DFT results

Within HSE, SrGeNb2O8 (space group C2/m) (-2% biaxial strain in the (001) plane) (remark: without LO-TO splitting) is found to have a top zone-centre optical mode of 945 cm⁻¹.
Within MACE-MPA-0 (machine-learned potential), tetragonal La6Pb3O2 (space group I4/mmm) (remark: without LO-TO splitting) is found to have a top zone-centre optical mode of 224 cm⁻¹.
tetragonal YRu2Sb2 (space group I4/mmm) was studied in r²SCAN (remark: without LO-TO splitting), where its top zone-centre optical mode equals 261 cm⁻¹.
MgAl (space group Pm-3m) was studied in SevenNet-l3i5 (machine-learned potential) (remark: without LO-TO splitting), where its top zone-centre optical mode equals 235 cm⁻¹.
Within GGA-PBEsol, monoclinic zinc molybdenum oxide (remark: without LO-TO splitting) is found to have a top zone-centre optical mode of 859 cm⁻¹. In the lab, it shows a highest zone-centre phonon of 878 cm⁻¹ (powder, FT-Raman).
Within GGA-PBEsol, Y2TiIn2 (space group Immm) (remark: without LO-TO splitting) is found to have a top zone-centre optical mode of 226 cm⁻¹.
V7Ge (space group Pm-3) was studied in r²SCAN (remark: without LO-TO splitting), where its top zone-centre optical mode equals 327 cm⁻¹.
Within HSE12, ScAg2Ga (space group P4/mmm) (remark: without LO-TO splitting) is found to have a top zone-centre optical mode of 216 cm⁻¹.
Within GGA-PBEsol, tetragonal HgZn4Te5 (space group I-4m2) (at 2 GPa) (remark: without LO-TO splitting) is found to have a top zone-centre optical mode of 203 cm⁻¹.
trigonal Zr2SSeTe2 (space group P3m1) (-3% biaxial strain in the (0001) plane, other dimensions held) was studied in rVV10 (remark: without LO-TO splitting), where its top zone-centre optical mode equals 298 cm⁻¹.
monoclinic CuHg2ScTe4 (space group Cm) was studied in GGA-PBEsol (remark: without LO-TO splitting), where its top zone-centre optical mode equals 251 cm⁻¹.
Within r²SCAN, tetragonal Zr2AgAl (space group P4/mmm) (+1.5% uniaxial strain along [110], other dimensions held) (remark: without LO-TO splitting) is found to have a top zone-centre optical mode of 295 cm⁻¹.
tetragonal CuAl2AsS2 (space group I-4m2) was studied in N12 (remark: without LO-TO splitting), where its top zone-centre optical mode equals 454 cm⁻¹.
Within HISS, In2SnSTe2 (space group P3m1) (remark: without LO-TO splitting) is found to have a top zone-centre optical mode of 192 cm⁻¹.
Within LDA, ZrTe (space group P-6m2) (remark: without LO-TO splitting) is found to have a top zone-centre optical mode of 212 cm⁻¹.
Within MACE-MPA-0 (machine-learned potential), cubic TiHf2V (space group F-43m) (remark: without LO-TO splitting) is found to have a top zone-centre optical mode of 129 cm⁻¹.
La2PdZnAs2O2 (space group P-4m2) (+2.4% biaxial strain in the (110) plane, other dimensions held) was studied in r²SCAN (remark: without LO-TO splitting), where its top zone-centre optical mode equals 415 cm⁻¹.
tetragonal Ba2SrLa3Ca6 (space group I4mm) was studied in r²SCAN (remark: without LO-TO splitting), where its top zone-centre optical mode equals 151 cm⁻¹.
Within HSE, trigonal CsLiZnF6 (space group P312) (remark: without LO-TO splitting) is found to have a top zone-centre optical mode of 470 cm⁻¹.
Within MACE-MPA-0 (machine-learned potential), delta-Pd2Al3 (remark: without LO-TO splitting) is found to have a top zone-centre optical mode of 314 cm⁻¹.
Within GGA-PBEsol, orthorhombic GaAl2N3 (space group C222) (remark: without LO-TO splitting) is found to have a top zone-centre optical mode of 763 cm⁻¹.
Within r2SCAN+D3(BJ)-ATM, monoclinic scandium orthoniobate (ScNbO4) (space group P21/c) (remark: without LO-TO splitting) is found to have a top zone-centre optical mode of 840 cm⁻¹.
Within rVV10, Ti2ZrS3Se3 (space group P3m1) (at 2 GPa) (remark: without LO-TO splitting) is found to have a top zone-centre optical mode of 339 cm⁻¹.
Within HSE06+D3(BJ), rhombohedral InGaS2 (space group R3m) (on the lattice of InGaSe2) (remark: without LO-TO splitting) is found to have a top zone-centre optical mode of 320 cm⁻¹.
Within GAM, PdCuZn2 (space group Fm-3m) (remark: without LO-TO splitting) is found to have a top zone-centre optical mode of 206 cm⁻¹.
Within HSEsol, hexagonal HfCu2 (space group P6/mmm) (+2.25% biaxial strain in the (0001) plane) (remark: without LO-TO splitting) is found to have a top zone-centre optical mode of 211 cm⁻¹.
tetragonal WPtAg (space group P4/nmm) (-2.4% biaxial strain in the (001) plane) was studied in r²SCAN (remark: without LO-TO splitting), where its top zone-centre optical mode equals 224 cm⁻¹.
Within MACE-MPA-0 (machine-learned potential), Mg3Pd2In (space group P4/mmm) (remark: without LO-TO splitting) is found to have a top zone-centre optical mode of 266 cm⁻¹.
Within GGA-PBEsol, Ca2YMg3 (space group P4/mmm) (remark: without LO-TO splitting) is found to have a top zone-centre optical mode of 215 cm⁻¹.
Within r²SCAN, Cs2HgSiSe4 (space group I-42m) (remark: without LO-TO splitting) is found to have a top zone-centre optical mode of 397 cm⁻¹.
NbMo5 (space group P4/mmm) was studied in GGA-PBEsol (remark: without LO-TO splitting), where its top zone-centre optical mode equals 265 cm⁻¹.
tetragonal Pb5SSe3Te (space group I4mm) (-1.5% uniaxial strain along [001]) was studied in r²SCAN (remark: without LO-TO splitting), where its top zone-centre optical mode equals 198 cm⁻¹.